Simulation summary

When titanium(III) sulfide (Ti2S3) in P-31c is calculated with DFT-r2SCAN (remark: metallic, and in good metals electrons carry most of the heat), the B/G is 1.36, the vl is 6.84 km/s, the transverse speed of sound is 4.17 km/s, the mean sound speed is 4.60 km/s, the characteristic Debye temperature Θ is 526 K and the κL,min is 1.2 W m⁻¹ K⁻¹.

When CaPdIn in P-62m is calculated with DFT-r2SCAN (remark: metallic, and in good metals electrons carry most of the heat), the B/G is 3.11, the vl is 3.91 km/s, the transverse speed of sound is 1.85 km/s, the mean sound speed is 2.09 km/s, the characteristic Debye temperature Θ is 220 K and the κL,min is 0.53 W m⁻¹ K⁻¹.

We ran DFT-r2SCAN on C14 Laves phase ErRe2 (remark: metallic, and in good metals electrons carry most of the heat) and found that its B/G is 3.69, its vl is 4.29 km/s, its transverse speed of sound is 1.92 km/s, its mean sound speed is 2.16 km/s, its characteristic Debye temperature Θ is 245 K and its κL,min is 0.65 W m⁻¹ K⁻¹.

When tantalum ruthenium silicide (TaRuSi) in Pnma is calculated with DFT-r2SCAN (remark: metallic, and in good metals electrons carry most of the heat), the B/G is 2.21, the vl is 5.96 km/s, the transverse speed of sound is 3.17 km/s, the mean sound speed is 3.54 km/s, the characteristic Debye temperature Θ is 431 K and the κL,min is 1.1 W m⁻¹ K⁻¹. As measured, TaRuSi (orthorhombic TiFeSi type, Ima2) has a Debye temperature of 296 K (ceramic, calorimetric, low-temperature specific heat).